At the r2SCAN+rVV10 level, Mg₂HgTe₃ in Cc shows a shear modulus of 13 GPa and a Young's modulus of 35 GPa. At the Boltzmann equation in the hybrid HSE06 level, Ca₂LaRuO₆ in P2₁ (temperature: 300) (remark: without scattering by spins) shows a mean lattice thermal conductivity at 300 K by the Boltzmann equation in HSE06 of 2.01 W/(m K), a lattice thermal conductivity in HSE06 at 300 K in the worst direction of 1.84 W/(m K) and a ratio of the lattice thermal conductivity in HSE06 at 300 K in the best direction to that in the worst of 1.14. According to r²SCAN, Ta3Mo in Immm has a bulk modulus of 218 GPa. According to r2SCANh, Sc₂MoO₆ in P4₂/mnm has a calculated band gap of 2.93 eV. According to r²SCAN, LiMg₃Cu₈ in R3m has a resistivity at 300 K of a square wire 8 nm wide in r2SCAN, with any correction for spin-orbit coupling of 22.0 μΩ cm, a Drude lifetime of the electrons at 300 K of 19.1 fs, a phonon-limited resistivity at 77 K by Ziman's formula in r2SCAN, with any correction for spin-orbit coupling of 1.21 μΩ cm, a plasma energy in r2SCAN of 5.64 eV, a rise of the phonon-limited resistivity with temperature at 300 K in r2SCAN, with any correction for spin-orbit coupling of 0.367 % per K and a ratio of the highest to the lowest resistivity by direction in r2SCAN, with any correction for spin-orbit coupling of 1.28. At the r²SCAN level, ZnFeCrO₄ spinel in Imma shows a volume of 10.5 Å³ per atom. According to r2SCAN+rVV10, Lu3NiRhIn4 in P-6 has a calculated band gap of 0.00 eV. At the r²SCAN level, RbCu₂VS₄ in Ama2 shows a bulk modulus of 25 GPa. At the r²SCAN level, Hf₄C₃O in R-3m shows a formation energy of -1.50 eV per atom. According to GLLB-SC, CaB2C2 in I4/mcm has a calculated band gap in GLLB-SC of 1.44 eV. According to r2SCANh, Ca3In2Si3O12 in Ia-3d has a volume of 11.6 Å³ per atom. Experiment gives it a volume of 11.74 Å³/atom (diffraction). According to r²SCAN, tantalum oxyphosphate in P4/n has a magnetic moment of 0.00 μB per atom. At the r²SCAN level, Hf₄NbGe₄(010) surface in Pnma shows a surface energy of 1.48 J/m². According to r2SCAN+rVV10, Bi₂ScS₄Br(001) surface in C2/m has a surface energy of 0.36 J/m². According to harmonic phonons in HSE06 (with PBEsol+U's Born charges), Ca₂V₃O₈ in C2/m has a mean phonon frequency by HSE06 of 381 cm⁻¹, a zero-point energy by HSE06 of 70.9 meV per atom, a lowest phonon among the waves that double the cell (negative if imaginary) by HSE06 of 71 cm⁻¹, a top of the phonon spectrum by HSE06 of 799 cm⁻¹, a root-mean-square displacement of O along one axis at 0 K by HSE06 of 0.0551 Å and a mean force constant of O by HSE06 of 220 N/m. According to r²SCAN, Au in Fm-3m has a magnetic moment of 0.00 μB per atom. At the r²SCAN level, Nb5N6 in P63/mcm shows a resistivity at 300 K of a square wire 8 nm wide in r2SCAN, with any correction for spin-orbit coupling of 154.5 μΩ cm, a Drude lifetime of the electrons at 300 K of 3.92 fs, a phonon-limited resistivity at 77 K by Ziman's formula in r2SCAN, with any correction for spin-orbit coupling of 17.59 μΩ cm, a plasma energy in r2SCAN of 2.82 eV, a rise of the phonon-limited resistivity with temperature at 300 K in r2SCAN, with any correction for spin-orbit coupling of 0.416 % per K and a ratio of the highest to the lowest resistivity by direction in r2SCAN, with any correction for spin-orbit coupling of 1.16. According to r2SCANh, Ca5ZnO6 in C2/m has a calculated band gap of 5.08 eV. At the HSE level, ThTa₂O₇ in C2/m shows a calculated least direct gap of 4.27 eV, a calculated band gap with spin-orbit coupling of 4.26 eV, a density of 9.43 g/cm³ and an energy above competing phases of -15 meV/atom. At the r2SCAN+rVV10 level, Sc2GeO2 in I4/mmm shows a magnetic moment of 0.00 μB per atom. At the r2SCAN, of the electrons alone, at long wavelengths level, RbK₂Ho(PO₄)₂ in P-3m1 shows a birefringence of 0.019 and a refractive index of 1.621. According to r2SCAN+rVV10, As₁₆S₁₇ in P1 has a density of 3.38 g/cm³, an energy above competing phases of 27 meV/atom and a cohesive energy of 3.21 eV/atom. At the r²SCAN level, TlTi₃S₆ in P-3m1 shows a magnetic moment of 0.00 μB per atom. At the Boltzmann equation in r2SCAN+rVV10, with I's mass set to 35.5 level, NdYI₃ in C2/m (temperature: 300, mass of: I, mass: 35.5) shows a mean lattice thermal conductivity at 300 K by the Boltzmann equation in r2SCAN, with one element's mass changed of 2.91 W/(m K), a lattice thermal conductivity in its best direction at 300 K by the Boltzmann equation in r2SCAN, with one element's mass changed of 5.33 W/(m K), a lattice thermal conductivity in its worst direction at 300 K by the Boltzmann equation in r2SCAN, with one element's mass changed of 0.78 W/(m K), a ratio of the best direction's lattice thermal conductivity to the worst's at 300 K by the Boltzmann equation in r2SCAN, with one element's mass changed of 6.81, a mean lattice thermal conductivity with one isotope of each element at 300 K by the Boltzmann equation in r2SCAN, with one element's mass changed of 2.94 W/(m K) and a mean width of the phonons, as a share of their frequency, at 300 K by the Boltzmann equation in r2SCAN, with one element's mass changed of 1.49 %. According to r2SCAN, for the best-conducting or the mean polarisation, Mg2IrAl in F-43m (remark: above a zero of ε1 at 2.02 eV that is too damped to count) has an energy of the lowest plasmon for the best-conducting or the mean polarisation of 15.15 eV. At the r2SCAN+rVV10 level, Sb₂TeSe₂ in R-3m shows a density of 6.05 g/cm³, an energy above competing phases of 48 meV/atom and a cohesive energy of 2.87 eV/atom. According to r²SCAN, AgGa₃As₂Se₂ in C2 has a bulk modulus of 62 GPa. At the r2SCAN+rVV10 level, HfH₂Te(0001) surface in R-3m shows a surface energy of 0.16 J/m². According to r²SCAN, Ba3As4O12 in Im-3m has a calculated band gap of 0.00 eV. At the r²SCAN level, the (411) surface of Ag8Cd in I4/mmm shows a work function of 4.26 eV. According to PBE0, thallium tetrafluoroaluminate in C2/c has an electronic permittivity of 2.62, a lowest optical vibration at Γ of 16 cm⁻¹ and a highest vibration at Γ, with the longitudinal shift of 763 cm⁻¹. At the HSE level, Ba₄Ag₂O₇ in P2₁/c (temperature: 300) shows a lattice thermal conductivity in its best direction at 300 K by the Boltzmann equation in HSE06 of 1.77 W/(m K), a mean lattice thermal conductivity with one isotope of each element at 300 K by the Boltzmann equation in HSE06 of 1.49 W/(m K), a share of the heat-carrying phonons' scattering that is by four-phonon collisions at 300 K by the Boltzmann equation in HSE06 of 15.3 %, a free path beyond which half of the heat is carried at 300 K by the Boltzmann equation in HSE06 of 15.9 nm, a lattice thermal conductivity along a at 300 K by the Boltzmann equation in HSE06 of 1.71 W/(m K) and a lattice thermal conductivity along b at 300 K by the Boltzmann equation in HSE06 of 1.35 W/(m K).